Mg2Zn2SSe3 [R3m]; PET-OMAD-S (machine-learned potential); formation energy: -0.95 eV per atom
Al2SiO5 [Cmcm], fixed Al2TiO5 cell; hybrid DFT (HSE06); computed smallest direct gap: 6.484 eV; hole mass (harmonic mean over directions): 1.820 m_e [experiment: unstrained Al2SiO5 (Pnma): band gap 9.1 eV (single crystal, XPS valence edge plus core-level electron energy loss onset)]
B4NP2As [P3m1], at 2.5 GPa; SG4; computed band gap: 0.00 eV
Ag2PbMo2O8 [R-3m]; revTPSS; mean electron effective mass: 1.38 electron masses
SiO2 (silica) [Ia-3d], -0.75% isotropic strain within the (111) plane; DFT (PBEsol) (remark: without LO-TO splitting); highest zone-center phonon frequency: 1198 cm⁻¹ [experiment: unstrained SiO2 (P42/mnm): highest zone-centre phonon 966.2 cm⁻¹ (Raman)]
C4H8N3O4As [P1], at p = 0.5 GPa; rVV10; volume: 9.5 Å³ per atom
ScSeCl [Pmmn]; HSE06+D3; onset of strong absorption (10 per μm): 3.485 eV; reflectance at 589 nm: 17.39 %; refractive index at 589 nm: 2.430; extinction coefficient at 589 nm: 0.000; refractive index at 193 nm: 2.135; extinction coefficient at 193 nm: 1.097
NiWSb2 [P63/mmc]; BEEF-vdW; density of states within about 0.2 eV of the Fermi level: 0.454 states/eV per atom
Ca2Cu3PdGe2P2 [C2], +2.4% isotropic strain within the (001) plane; SevenNet-0 (machine-learned potential); volume: 17.4 Å³ per atom
Pd2BiTe [P-6m2]; r²SCAN+SOC; density of states within about 0.2 eV of the Fermi level: 0.518 states/eV per atom; mean Fermi velocity: 5.468 10⁵ m/s
Fe (iron) [Fm-3m], under +3.6% shear between [001] and [110]; r²SCAN-L; net magnetic moment: 1.04 μB per atom [experiment: unstrained Fe (cubic): saturation moment per atom 2.22 μB (low temperature)]
HfMnC [P-62m], -2.4% isotropic strain within the (0001) plane; revTPSS; density of states within about 0.2 eV of the Fermi level: 0.610 states/eV per atom
W4CoP [P4/mcc]; PET-OMat-S (machine-learned potential) (remark: without LO-TO splitting); highest zone-center phonon frequency: 401 cm⁻¹
NaPbMnH6 [F-43m]; BEEF-vdW; lowest optical phonon at the zone centre (negative if imaginary): 42.16 cm⁻¹
Pd7Sb [Fm-3m]; DFT-LDA; computed band gap: 0.00 eV
Hf4CuNi3Ge8 [I-42m]; PET-OMat-S (machine-learned potential); elastic constant C44: 85.72 GPa; Poisson's ratio (Hill average): 0.277; longitudinal speed of sound in a polycrystal: 4.668 km/s; transverse speed of sound in a polycrystal: 2.593 km/s; elastic Debye temperature: 340.5 K